Simulation summary

Calculations on gaseous IO⁺ (cation of: iodine monoxide) with ωB97M-V//ωB97X-D3(BJ) yield a multiplicity of the most stable spin state of 3. With PBEsol on r2SCAN+rVV10 geometries, we obtain for an unsupported slab model of β-Ga<sub>2</sub>O<sub>3</sub>(100) built from 6 cation layers of the C2/m crystal (indexed on a 12.2 × 3.0 × 5.8 Å cell, 2×1 cell, with 2 × (O replaced by NH) on each face per 35 Å² cell) (remark: not checked against measurements; sensitive to the arrangement of H) a magnitude of the vacuum-level offset between the two faces of 0.00 eV. With r2SCAN meta-GGA, we obtain for an O atom (bonded to 1 In, 1 Ga and 1 Zn; 3.46 Å from the defect) at an O vacancy (charge 0; the missing O was bonded to 2 In, 1 Ga and 1 Zn; nearest metals In at 1.9 Å, Zn at 2.0 Å, Ga at 2.0 Å, In at 2.1 Å and Zn at 3.3 Å) in amorphous InGaZnO4 (remark: such values missed their lab check; a learned potential made the glass) a ¹⁷O quadrupole coupling constant (C_Q) of 4.66 MHz and an EFG tensor asymmetry of 0.78. With r2SCAN meta-GGA, we obtain for monoclinic Hf<sub>0.5</sub>Zr<sub>0.5</sub>O<sub>2</sub>, space group P21/c, doped with lanthanum (6.25% of cation sites) and containing 1.56% compensating oxygen vacancies (in-plane cell vectors of the polar phase's (001) plane scaled by 0% biaxial strain, own orientation of lowest energy, one special quasi-random Hf<sub>15</sub>Zr<sub>15</sub>La<sub>2</sub>O<sub>63</sub> cell) (remark: not checked against measurements) an average low-frequency dielectric constant at constant strain of 19.7, a static ε^S<sub>33</sub> in the film frame, long axis along the normal and twofold axis in the plane of 16.9, an average ion-clamped dielectric constant ε<sub>∞</sub> of 4.71, a smallest principal component of the clamped static dielectric tensor of 16.5, an intermediate principal static dielectric constant at constant strain of 21.2 and a largest eigenvalue of the static dielectric tensor at fixed strain of 21.5. With optB86b-vdW on r2SCAN geometries, we obtain for solute Ni atoms in hafnium(III) nitride (space group Fm-3m) (element-rich limits at μ<sub>i</sub> = μ<sub>i</sub>(pure element) or where a vacancy formation energy reaches zero, other compounds neglected) (remark: the same calculation in r2SCAN missed its lab check) an equilibrium E<sub>a</sub> for Hf-vacancy-assisted diffusion from the ground-state site, Hf-rich of 5.94 eV, an equilibrium activation energy for diffusion by the N vacancy mechanism, relative to its most stable site (Hf-rich limit) of 3.03 eV, an equilibrium activation energy for diffusion by the Hf vacancy mechanism, relative to its most stable site (N-rich limit) of 2.87 eV and an equilibrium E<sub>a</sub> for N-vacancy-assisted diffusion from the ground-state site, N-rich of 6.59 eV. Calculations on the substitutional-interstitial W-O pair (W on the Al site) in aluminium (space group Fm-3m) (pair at 5.23 Å in a cell of 108 lattice sites, no bridging host atoms, 4 Al in the first shell of O) with r2SCAN meta-GGA (remark: not checked against measurements; may not be converged with the k-mesh) yield an E<sub>bind</sub> (> 0 attractive, < 0 repulsive) of 0.044 eV. Calculations on an isolated pair of neutral I and Hg atoms (lowest electronic state found) with scalar-relativistic r2SCAN yield an energy separation of the two lowest-lying electronic configurations found at an internuclear distance of 0.45 Å of 0.09 eV, an energy separation of the two lowest-lying electronic configurations found at an internuclear distance of 0.5 Å of 0.70 eV, an energy separation of the two lowest-lying electronic configurations found at an internuclear distance of 0.6 Å of 0.13 eV, an energy separation of the two lowest-lying electronic configurations found at an internuclear distance of 0.7 Å of 0.64 eV, an energy separation of the two lowest-lying electronic configurations found at an internuclear distance of 0.8 Å of 0.31 eV and an energy separation of the two lowest-lying electronic configurations found at an internuclear distance of 0.9 Å of 0.32 eV. With r2SCAN meta-GGA, we obtain for zirconium diarsenide (space group Pnma) (cell setting with b < a < c) a unit-cell edge length a of 6.830 Å, a cell length b of 3.714 Å and a length of lattice vector c of 9.088 Å. In the lab, it shows a = 6.801, b = 3.688, c = 9.033 Å (orthorhombic PbCl2-type, Pnma setting, quoted from earlier crystallographic work, on the paper's own axes). With harmonic transition-state theory on optB88-vdW//rev-vdW-DF2, we obtain for the decomposition Al(CH<sub>3</sub>)<sub>2</sub>F* → Al(CH<sub>3</sub>)<sub>2</sub>* + F* over Al-terminated γ-TiAl(110) (remark: the same calculation in rev-vdW-DF2 missed its lab check on barriers) a log10(k<sub>f</sub>/s⁻¹) at 200 °C of 7.2, a log10(k<sub>f</sub>/s⁻¹) at 300 °C of 8.2, a log10(k<sub>f</sub>/s⁻¹) at 400 °C of 8.9, a log10 of the site-normalized backward rate constant in s⁻¹ at unit coverages, 300 °C of 11.9 and a base-10 logarithm of the reactive sticking coefficient at 300 °C of 0.0. With G0W0 from r2SCAN + r2SCAN relaxation energies, we obtain for rhenium replacing lanthanum in hexagonal lanthanum(III) oxide (remark: spin-orbit coupling matters here, and is left out; less sure for a partly filled d or f shell; r2SCAN misplaces the host's 4f levels; the host's gap may be too narrow; not converged with the cell's size; not checked against measurements) a charge-state transition level (+4/+3) referenced to the VBM of 1.72 eV. Calculations on Ru(EtCp)2 adsorbed on bare RuAl(110) (coverage 1.00 per nm², reacted: split into RuC14H17 (on Al and Ru) and H (on Ru), 2 Ru-C and 1 C-H bonds opened) with rev-vdW-DF2 (remark: the same calculation in r2SCAN+rVV10 missed its lab check; other products may be lower) yield an energy change on reactive adsorption of the gas-phase molecule (negative if exothermic) of -2.01 eV. With r2SCAN-D4//ωB97X-D3(BJ), we obtain for H⁺ fragment ion production via e⁻ + SnH<sub>3</sub>F → SnH<sub>2</sub>F + H⁺ + 2e⁻ in the gas phase (remark: not checked against measurements) a thermochemical reaction threshold ΔE(0 K) of 16.66 eV. With LAK + Boltzmann transport with a constant mean free path, we obtain for Ca5Au2 (space group C2/c) (r2SCAN structure, axes b < c < a) (remark: the same calculation in r2SCAN missed its lab check; the mean Hall coefficient's sign depends on the scattering that is assumed) a Hall carrier density at 295 K from the absolute value of the average Hall coefficient of 13.4 ×10²² cm⁻³ and a μ<sub>H</sub>/λ at 295 K (mean free path λ in nm) of 0.217 cm²/(V s). With DD-RSH-CAM, we obtain for interstitial Li in HfZrO4 (space group P-1) (an ordered alloy) (remark: a lower state may be missing; the carriers may be the host's own; this method missed its lab check on levels) a zero-phonon line energy E<sub>ZPL</sub> for capture of a hole by the defect with charge 0 of 5.89 eV, an E<sub>rel</sub> (h⁺ capture at q = 0) of 0.99 eV, an E<sub>em</sub> (radiative h⁺ capture, initial charge 0) of 4.90 eV and a PL FWHM (300 K, hole capture, initial charge 0) of 0.66 eV. With HSE06 (partly with r2SCAN force constants) + T-matrix and Boltzmann transport, we obtain for yttrium replacing silicon in 4H-carborundum (space group P6<sub>3</sub>mc) (4H polytype, quasicubic silicon site, -1 charge state, defect density 1 × 10²⁰ cm⁻³, without phonon-electron scattering, orientational average) (remark: the same calculation in r2SCAN missed its lab check on dopants that give free carriers; from a small supercell, whose images affect the defect strongly) a lattice thermal conductivity at 300 K with defect scattering from the mass difference only of 212 W m-1 K-1. Calculations on 12.5 cat.% Ce-doped tetragonal HfO<sub>2</sub> (P42/nmc), dopants filling adjacent cation planes in turn normal to the polar-phase b axis (Hf<sub>28</sub>Ce<sub>4</sub>O<sub>64</sub> periodic cell, no epitaxial constraint, relaxed lattice) with r2SCAN+rVV10 (remark: this method missed its lab check; functionals disagree widely) yield an average low-frequency dielectric constant at constant strain of 77.7, a smallest principal component of the clamped static dielectric tensor of 19.9, an intermediate principal static dielectric constant at constant strain of 96.2 and a largest eigenvalue of the static dielectric tensor at fixed strain of 117.2.